| Formula | Symmetry | Case | Method | Remark | Result | measured |
|---|---|---|---|---|---|---|
| BaMg2AgZn | I4mm | - | SevenNet-l3i5 (machine-learned potential) | - | lowest zone-center optical phonon frequency (negative if imaginary) 68.90 1/cm | - |
| Ni$_{5}$AgSn$_{2}$ intermetallic | Amm2 | - | DFT-HSE06 | - | DOS near E$_{F}$ (about ±0.2 eV) 0.398 states/eV per atom | - |
| Ba$_{2}$YAuO$_{6}$ (barium yttrium gold oxide) | Fm$\bar{3}$m | - | MACE-MPA-0 (machine-learned potential) | - | G$_{VRH}$ 58.91 GPa; Young's modulus (Voigt–Reuss–Hill average) 153.4 GPa; c$_{11}$ 243.1 GPa; c$_{12}$ 72.40 GPa; c$_{44}$ 45.80 GPa; Poisson's ratio (Voigt–Reuss–Hill average) 0.302 | - |
| W$_{2}$GaC (tungsten gallium carbide) | R3m | on the lattice of V2GaC | DFT-r2SCAN | - | DOS near E$_{F}$ (about ±0.2 eV) 0.477 states/eV per atom; Fermi velocity averaged over the Fermi surface 4.531 10⁵ m/s | - |
| ScPS | P4/nmm | - | DFT-PBEsol | without LO-TO splitting | highest optical phonon frequency at Γ 328 1/cm | - |
| CaTiPt$_{2}$Sn intermetallic | I$\bar{4}$m2 | - | rev-vdW-DF2 | - | lowest zone-center optical phonon frequency (negative if imaginary) 68.96 1/cm | - |
| ferroelectric LiNbO$_{3}$ | - | -0.5% biaxial strain in the (11-20) plane | DFT-r2SCAN | - | average volume per atom 11 Å^3/atom | unstrained LiNbO3 (R3c): volume = 10.62 Å³/atom (300 K, diffraction) |
| SeOF$_{2}$ | P1 | at 2 GPa | B3LYP | - | calculated electronic band gap 5.3 eV | - |
| LaAuS$_{3}$ (lanthanum gold sulfide) | P2$_{1}$/m | - | DFT-HSE06 | - | calculated electronic band gap 1.8 eV | - |
| BaPt$_{2}$Zn$_{2}$ intermetallic | I4/mmm | - | CHGNet 0.3.0 (machine-learned potential) | - | average volume per atom 22 Å^3/atom | - |
| SrLaAg$_{2}$As$_{2}$ (strontium lanthanum silver arsenide) | P$\bar{3}$m1 | - | PET-OMat-S (machine-learned potential) | - | c$_{44}$ 29.68 GPa; Poisson's ratio (Voigt–Reuss–Hill average) 0.272; polycrystalline longitudinal elastic wave velocity v$_{l}$ 3.794 km/s; transverse elastic wave velocity in the polycrystal 2.124 km/s; Debye temperature from elastic constants 241.1 K | - |
| Ba$_{2}$RhPd intermetallic | R3m | +0.75% uniaxial strain along [1-100] | DFT-r2SCAN | - | a-axis length 4.514 Å; c lattice constant 26.08 Å; crystallographic density D$_{x}$ 5.269 g/cm³; mean nearest-neighbor separation 2.937 Å; min. Ba–1NN distance 3.279 Å; longest Ba bond length in the first coordination shell 3.314 Å | - |
| Ru3Pt | Pm-3m | - | DFT (LDA) | doubtful | mixing energy relative to Pt and Ru in the Fm$\bar{3}$m structure -21.39 meV atom⁻¹ | - |
| CuAu-ordered CuAlS$_{2}$ | - | - | AFQMC | - | cohesive energy of the solid 4.316 eV atom⁻¹ | - |
| ordered Mg$_{0.5}$Cd$_{0.5}$S$_{0.75}$Se$_{0.25}$ | P3m1 | - | PET-OMat-S (machine-learned potential) | - | G$_{VRH}$ 17.47 GPa; Young's modulus (Voigt–Reuss–Hill average) 47.04 GPa; c$_{11}$ 75.57 GPa; c$_{12}$ 42.22 GPa; c$_{13}$ 35.65 GPa; c$_{33}$ 80.67 GPa | - |
| trigonal BaSnWO6 | P312, No. 149 | at the lattice parameters of BaPtWO6 | DFT-PBEsol | - | static ε$_{r}$ 16 | - |
| Al$_{2}$C (aluminum carbide) | P$\bar{3}$m1 | - | r2SCAN-L | - | DOS near E$_{F}$ (about ±0.2 eV) 0.144 states/eV per atom | - |
| Ge$_{5}$Si | P$\bar{3}$m1 | - | DFT-r2SCAN | without LO-TO splitting | highest optical phonon frequency at Γ 396 1/cm | - |
| La$_{2}$SH$_{4}$ | R$\bar{3}$m | - | r2SCAN+SOC | - | harmonic average of the effective mass of holes over crystal directions 0.366 m_0 | - |
| BeGeN2 | I-42d | - | MS1 | - | harmonic average of the effective mass of holes over crystal directions 0.545 m_0 | - |
| Cu3Al5 | P-6m2 | - | DFT-PBEsol | - | calculated electronic band gap 0.0 eV | - |
| Ca$_{4}$ZnSe$_{5}$ (calcium zinc selenide) | I$\bar{4}$m2 | - | DFT-r2SCAN | - | lowest zone-center optical phonon frequency (negative if imaginary) 25.07 1/cm; average high-frequency dielectric constant 4.143; polarization-averaged long-wavelength refractive index 2.035; Δn (n$_{e}$ − n$_{o}$) -0.040 | - |
| Mg$_{4}$ScAg$_{3}$ intermetallic | Im$\bar{3}$m | - | DFT-HSE06 | doubtful: it includes the strain energy of another functional's geometry | ΔE$_{mix}$ vs. Pm$\bar{3}$m MgSc and Pm$\bar{3}$m MgAg 110.2 meV atom⁻¹ | - |
| Ba$_{4}$SbICl$_{4}$ | Cm | - | DFT-r2SCAN | - | polarization-averaged long-wavelength refractive index 1.966 | - |